Simulation summary

| Compound | Space group | System | Functional | Result | experiment |
|---|---|---|---|---|---|
| Cd2 Cu2 Ge1 S10 Zn5 | #5 | - | r²SCAN+rVV10 | density 4.46 g/cm³; energy above competing phases 17 meV/atom; cohesive energy 3.46 eV/atom | - |
| trigonal tellurium | #152 | (101̄0)-oriented surface | r²SCAN+rVV10 | ionization energy 4.93 eV | Te (P3121): ionisation energy = 4.9 eV (photoemission threshold) |
| LaIr2Si2 | P4/nmm | - | r2SCAN meta-GGA | volume 17.6 Å³ per atom | LaIr2Si2 (I4/mmm): volume = 17.18 Å³/atom (diffraction) |
| B12 In2 Ti7 | #71 | - | DFT (PBEsol) | magnetic moment 0.00 μB per atom | - |
| Re3 Si1 | #86 | - | r2SCAN meta-GGA | magnetic moment 0.00 μB per atom | - |
| As2 Cd1 Mg1 Se1 Sr2 | #186 | neutral missing selenium atom, Se-rich | r2SCAN meta-GGA | formation energy 5.13 eV | - |
| Ag1 Cu1 Sb2 Se4 | #11 | - | r²SCAN+D4 | mean surface energy of the equilibrium shape 0.36 J/m²; share of the equilibrium shape on its main form of face 29 %; flatness of the equilibrium shape 1.16; elongation of the equilibrium shape 1.16; sphericity of the equilibrium shape 0.91; formation energy of a 5 nm particle -0.151 eV per atom | - |
| CaCu2ZrO4 | P2/c | - | HSE06 hybrid DFT | theoretical band gap 3.55 eV | - |